Calculated properties

crystal, space group, case, experiment, functional, remark, result
Cs2Ga2Cl3F3, R3m, -, -, PBE+D3(BJ), -, calculated energy gap 3.1 eV
AgAl, "R-3m, No. 166", "(11-20) surface, film thickness 8.7 Å", -, GGA-PBE, doubtful: it includes the strain energy of another functional's geometry, surface formation energy 0.8 J/m2
3R-TaS2, "R3m, No. 160", "sheet, 1L", -, rSCAN, -, density of states N(E) averaged over approximately E_F ± 0.2 eV 0.724 states/eV per atom
TiVC2, R-3m, "neutral C vacancy, 28-atom cell", -, GGA-PBE, -, density of states N(E) averaged over approximately E_F ± 0.4 eV 0.378 states/eV per atom
Li3Cd, "Fm-3m, No. 225", "(110) surface, film thickness 7.0 Å", -, DFT-LDA, -, calculated energy gap 0.0 eV
ordered Cd0.4Zn0.6S0.8Se0.2, "R3m, No. 160", "(11-20) surface, film thickness 8.0 Å", -, GGA-PBE, -, mean nearest-neighbour distance 2.378 angstrom; film thickness (nucleus to nucleus) 6.783 angstrom; shortest interatomic contact 2.270 angstrom
MgVAsO6, Cm, -, -, PET-OMat-S (machine-learned potential), -, volume 13 Å^3/atom
SnBiSbTe4, R3m, -, -, rev-vdW-DF2, -, volume 33 Å^3/atom
ordered Cd0.2Hg0.8S, "Imm2, No. 44", "(100) surface, film thickness 6.2 Å", -, GGA-PBEsol, -, calculated E_g (direct) 1.014 eV
RuPdSi4, "R-3m, No. 166", "(11-20) surface, film thickness 4.0 Å", -, GGA-PBE, -, mean nearest-neighbour distance 2.424 angstrom; film thickness (nucleus to nucleus) 2.397 angstrom; shortest interatomic contact 2.343 angstrom
Hf4C3N, "Pm-3m, No. 221", -, -, GGA-PBE, -, density of states N(E) averaged over approximately E_F ± 0.4 eV 0.189 states/eV per atom
CuAl2, "Cmmm, No. 65", "neutral antisite Al on the Cu sublattice, supercell of 36 atoms", -, GGA-PBEsol, -, mean radial displacement of the defect's first coordination shell (positive outward) 0.052 angstrom; maximum host-atom displacement 0.178 angstrom
hcp Ag, "P63/mmc, No. 194", "(10-10) surface, film thickness 14.9 Å", Ag (Fm-3m): mean surface energy = 1.1 J/m² (at the melting point), PET-MAD-S 1.6 (machine-learned potential), -, surface formation energy 1.0 J/m2
ordered Hf0.75Zr0.25NbN2, "P-6m2, No. 187", -, -, PET-MAD-S 1.6 (machine-learned potential), -, bulk modulus B_0 238 GPa
Mo3Ir, "Pm-3n, No. 223", "Pt atom occupying an Ir lattice site, doped with 12.5% platinum", -, GGA-PBEsol, -, density of states N(E) averaged over approximately E_F ± 0.4 eV 1.070 states/eV per atom
ZrSiS, "P4/nmm, No. 129", "(100) surface, film thickness 8.8 Å", -, r²SCAN, -, mean nearest-neighbour distance 2.567 angstrom; film thickness (nucleus to nucleus) 7.282 angstrom; shortest interatomic contact 2.465 angstrom
ordered Hg0.5Zn0.5Se0.5Te0.5, "P3m1, No. 156", "(11-20) surface, film thickness 8.6 Å", -, PBE+D3, -, CBM depth below vacuum 4.0 eV
LaYCl6, "P-6, No. 174", -, -, GGA-PBEsol, -, VRH shear modulus G 20.35 GPa; modulus of elasticity (Hill average) 52.13 GPa; frequency of the highest optical mode at Γ in the computed cell 260.2 cm-1; Poisson's ratio from the Hill-averaged bulk and shear moduli 0.281; longitudinal wave velocity of the polycrystalline aggregate 4.218 km/s; polycrystalline shear wave velocity 2.328 km/s
ordered CaHf0.5Zr0.5S3, "R3, No. 146", -, -, WC, -, ΔH_f -1.8 eV atom⁻¹
KSbS2, "C2/c, No. 15", "(001) surface, film thickness 14.8 Å", "bulk KSbS2 (C2/c): band gap = 1.67 eV (polycrystal, 300 K, database entry flagged as not calculated)", HSE06@PBE, -, calculated energy gap 2.1 eV
CaZnCu4, Cmmm, -, -, PET-MAD-S 1.6 (machine-learned potential), -, polycrystalline shear wave velocity 2.500 km/s; Debye temperature from elastic constants 336.1 K
monoclinic HfO2, P21/c, "neutral O vacancy (3-fold site), 24-atom cell", -, GGA-PBE, -, mean radial displacement of the defect's first coordination shell (positive outward) -0.018 angstrom; maximum host-atom displacement 0.068 angstrom
ZnO, -, "(10-10) film, about 11 Å thick", -, GGA-PBE, -, CBM depth below vacuum 4.9 eV
MnAu2, I4/mmm, "(110) surface, 11.8 Å film", -, GGA-PBEsol, -, surface formation energy 1.2 J/m2
ordered CdS0.2Se0.4Te0.4, "Cm, No. 8", -, -, GLLB-SC, doubtful, harmonic mean of the directional hole effective masses 0.226 m₀
ordered Mg0.5Zn0.5O, "Pmmm, No. 47", "Li atom occupying a Mg lattice site (site 1 of 2), 1 out of 12", -, GGA-PBEsol, -, lattice constant a 3.003 angstrom; cell parameter along the b axis 4.223 angstrom; lattice parameter c 8.984 angstrom; average bond length at the dopant site (6 nearest neighbors) 2.159 angstrom; relative change in volume per atom -0.593 %
PdNiGe2, "Pmc21, No. 26", "(010) surface, film thickness 6.0 Å", -, optB88-vdW, doubtful: it includes the strain energy of another functional's geometry, surface formation energy 1.6 J/m2
ordered HfSe0.5Te1.5, "P3m1, No. 156", -, -, r2SCAN+rVV10, -, lattice constant a 3.836 angstrom; lattice parameter c 13.93 angstrom
PtZnO2, "P4/nmm, No. 129", -, -, rev-vdW-DF2, doubtful, harmonic mean of the directional hole effective masses 3.751 m₀
FeB-type TiSi, Pnma, "(100) surface, 6.5 Å film", -, GGA-PBEsol, -, surface formation energy 2.6 J/m2
TaMoS4, "P-3m1, No. 164", -, -, PBE+D3(BJ), -, lattice constant a 3.228 angstrom; lattice parameter c 24.01 angstrom
GaAs, -, "(110) surface, film thickness 14.3 Å", "surface energy = 0.87 J/m² ((110) face, fracture energy, fracture experiments)", Tersoff (force field), -, surface formation energy 0.9 J/m2